First-principles data

beta-Mg2Si
functional: DFT (PBE)
remark: without LO-TO splitting
highest zone-center phonon frequency: 273 cm-1
experimental value: highest zone-centre phonon = 266.9 cm⁻¹ (300 K, infrared-active TO mode)

hcp Ag, at 4.5 GPa
functional: EAM (force field)
remark: without LO-TO splitting
highest zone-center phonon frequency: 191 cm-1

ordered Mg0.5Zn0.5Te [No. 160]
functional: DFT (PBEsol)
remark: without LO-TO splitting
highest zone-center phonon frequency: 265 cm-1

TiRu2Cu [No. 123]
functional: DFT (PBEsol)
remark: without LO-TO splitting
highest zone-center phonon frequency: 268 cm-1

AlB2-type MgB2, at 5 GPa
functional: DFT (PBEsol)
remark: without LO-TO splitting
highest zone-center phonon frequency: 706 cm-1

zinc-blende InP [F-43m], +0.75% uniaxial strain along [001]
functional: DFT (PBEsol)
remark: without LO-TO splitting
highest zone-center phonon frequency: 295 cm-1
experimental value: unstrained InP (zincblende, F-43m): highest zone-centre phonon = 308.2 cm⁻¹ (4.2 K, quoted from earlier work)

Ti3AlGe [No. 221]
functional: DFT (PBE)
remark: without LO-TO splitting
highest zone-center phonon frequency: 481 cm-1

GaAlN2 [P4/mmm]
functional: DFT (PBEsol)
remark: without LO-TO splitting
highest zone-center phonon frequency: 642 cm-1

rock-salt BaS, -1.6% biaxial strain in the (110) plane
functional: DFT (PBEsol)
remark: without LO-TO splitting
highest zone-center phonon frequency: 169 cm-1
experimental value: unstrained BaS (Fm-3m): highest zone-centre phonon = 150 cm⁻¹ (infrared reflection TO mode)

HfAg2In [No. 225]
functional: DFT (LDA)
remark: without LO-TO splitting
highest zone-center phonon frequency: 143 cm-1

AgAl [No. 141]
functional: DFT (PBEsol)
remark: without LO-TO splitting
highest zone-center phonon frequency: 268 cm-1

cubic SrF2, at 3 GPa
functional: DFT (PBEsol)
remark: without LO-TO splitting
highest zone-center phonon frequency: 301 cm-1
experimental value: SrF2 (fluorite, Fm-3m) at ambient pressure: highest zone-centre phonon = 383 cm⁻¹ (300 K)

Ru3Cu [No. 187]
functional: PET-OMAD-S (machine-learned potential)
remark: without LO-TO splitting
highest zone-center phonon frequency: 282 cm-1

KLiTe [No. 129]
functional: DFT (LDA)
remark: without LO-TO splitting
highest zone-center phonon frequency: 347 cm-1

AlB2-type NbB2, +2% uniaxial strain along [11-20]
functional: DFT (r2SCAN)
remark: without LO-TO splitting
highest zone-center phonon frequency: 791 cm-1

cubic AlP, at 1 GPa
functional: DFT (PBEsol)
remark: without LO-TO splitting
highest zone-center phonon frequency: 441 cm-1
experimental value: AlP (zincblende, F-43m) at ambient pressure: zone-centre TO phonon = 439.4 cm⁻¹ (single crystal)